{"formula": "InTi2N MAX phase", "xc": "r²SCAN", "atomic volume [Å3/atom]": 14}
{"formula": "Sm6SbO12", "sg": "R-3", "xc": "r²SCAN", "atomic volume [Å3/atom]": 15}
{"formula": "AgIn5S8", "sg": "R-3m", "xc": "r2SCAN+rVV10", "atomic volume [Å3/atom]": 23}
{"formula": "CaSnO3", "sg": "Pnma", "xc": "r²SCAN", "atomic volume [Å3/atom]": 12, "experiment": "volume 12.42 Å³/atom (diffraction)"}
{"formula": "Mg2Cu3SbO6", "sg": "R-3c", "xc": "r²SCAN", "atomic volume [Å3/atom]": 12}
{"formula": "beta-TiLi2O3", "sg": "C2/c", "xc": "HSE06", "atomic volume [Å3/atom]": 9, "experiment": "volume 8.86 Å³/atom (diffraction)"}
{"formula": "KInAl2Te4", "sg": "I422", "xc": "HSE06", "atomic volume [Å3/atom]": 32}
{"formula": "ordered Mg0.8Cd0.2S", "sg": "R3m", "xc": "r²SCAN", "atomic volume [Å3/atom]": 23}
{"formula": "YMgIn", "sg": "P63/mmc", "xc": "r²SCAN", "atomic volume [Å3/atom]": 25}
{"formula": "ZnCo2Si", "sg": "Fm-3m", "xc": "r²SCAN", "atomic volume [Å3/atom]": 11}
{"formula": "Hf2Se", "sg": "P-3m1", "xc": "r²SCAN", "atomic volume [Å3/atom]": 21}
{"formula": "PtCaF6", "sg": "R-3", "xc": "r²SCAN", "atomic volume [Å3/atom]": 15, "experiment": "volume 14.64 Å³/atom (diffraction)"}
{"formula": "Dy2RbCl7", "sg": "Pnma", "xc": "r2SCAN+rVV10", "atomic volume [Å3/atom]": 27, "experiment": "volume 28.30 Å³/atom (diffraction)"}
{"formula": "Cr4CaC4", "sg": "I4/m", "xc": "r²SCAN", "atomic volume [Å3/atom]": 11}
{"formula": "TiVO4", "sg": "Amm2", "xc": "r2SCAN+U", "atomic volume [Å3/atom]": 10}
{"formula": "Pd2Sn", "sg": "Pnma", "xc": "r²SCAN", "atomic volume [Å3/atom]": 17}
{"formula": "Ag2Mg2F7", "sg": "Fd-3m", "xc": "r²SCAN", "atomic volume [Å3/atom]": 12}
{"formula": "Zn2GeSiAs4", "sg": "I-4", "xc": "r²SCAN", "atomic volume [Å3/atom]": 22}
{"formula": "NbThC2", "sg": "R-3m", "xc": "r2SCAN+rVV10", "atomic volume [Å3/atom]": 14}
{"formula": "HgCd4S5", "sg": "I-4", "xc": "r²SCAN", "atomic volume [Å3/atom]": 26}
{"formula": "RuWTa2", "sg": "Fm-3m", "xc": "r²SCAN", "atomic volume [Å3/atom]": 16}
{"formula": "InRbO2", "sg": "R-3m", "xc": "r²SCAN", "atomic volume [Å3/atom]": 16}
{"formula": "zircon-type YAsO4", "sg": "I41/amd", "xc": "r2SCAN+rVV10", "atomic volume [Å3/atom]": 13, "experiment": "volume 12.40 Å³/atom (diffraction)"}
{"formula": "LiZnGe", "sg": "Imm2", "xc": "r²SCAN", "atomic volume [Å3/atom]": 16, "experiment": "LiZnGe (P-6m2): volume 16.49 Å³/atom (diffraction)"}
{"formula": "tetragonal SiS2", "sg": "I-42d", "xc": "r2SCAN+rVV10", "atomic volume [Å3/atom]": 22, "experiment": "volume 21.34 Å³/atom (diffraction)"}
{"formula": "C6H2F4", "sg": "P2_1/c", "xc": "vdW-DF2", "atomic volume [Å3/atom]": 11, "experiment": "volume 11.81 Å³/atom (173 K, diffraction)"}
{"formula": "orthorhombic Mo3Cr2O12", "sg": "Pbcn", "xc": "r2SCAN+U", "atomic volume [Å3/atom]": 16}
{"formula": "α-cristobalite GeO2", "sg": "P41212", "xc": "r²SCAN", "atomic volume [Å3/atom]": 15, "experiment": "GeO2 (P42/mnm): volume 9.22 Å³/atom (diffraction)"}
{"formula": "TiCl2F", "sg": "Immm", "xc": "r2SCAN+U+rVV10", "atomic volume [Å3/atom]": 20}
{"formula": "AlBe2CuTe4", "sg": "I-42m", "xc": "HSE06+D3", "atomic volume [Å3/atom]": 24}
{"formula": "ScCrB2O6", "sg": "R-3", "xc": "r2SCAN+U", "atomic volume [Å3/atom]": 9}
{"formula": "LuNaCl4", "sg": "Pbcn", "xc": "HSE06", "atomic volume [Å3/atom]": 28}